BeGa2O4 [P21/m] was studied in GFN1-xTB (tight binding) (remark: without LO-TO splitting), where its highest phonon wavenumber at q = 0 (without LO–TO splitting) equals 681 cm^-1.
tetragonal zirconium germanate [I-4m2, tetragonal] was studied in SCAN, where its calculated electronic band gap equals 3.49 eV.
CsCl-type cobalt monosilicide was studied in GGA-PBE, where its near-Fermi-level density of states (DOS, window half-width ≈ 0.2 eV) equals 0.694 states/eV per atom, its spin polarisation in the vicinity of the Fermi level equals -57.24 % and its maximum site-projected spin moment equals 0.685 μ_B.
Within GGA-PBEsol, HfTi2VO8 [P2] (+0.8% biaxial strain in the (010) plane) is found to have a maximum site-projected spin moment of 0.707 μ_B, an energy difference ΔE with respect to the unstrained lattice of 1.445 meV per atom and an avg. in-plane stress (+ = tension) of 2.800 GPa.
galena (PbS) [Fm-3m] was studied in optB88-vdW, where its calculated electronic band gap equals 0.62 eV. Measurements on it find a band gap of 0.41 eV (powder, diffuse reflectance).
triclinic Na5H7Se4O18 [P-1, triclinic] ((010)-plane biaxial strain: -1.2%) was studied in GGA-PBEsol, where its calculated electronic band gap equals 3.30 eV.
Si2CGe [Pmn21] was studied in GGA-PBE, where its near-Fermi-level density of states (DOS, window half-width ≈ 0.2 eV) equals 0.108 states/eV per atom.
Zn3SSe2 [P3m1] was studied in HSE06@PBE, where its calculated minimum vertical band gap equals 2.251 eV.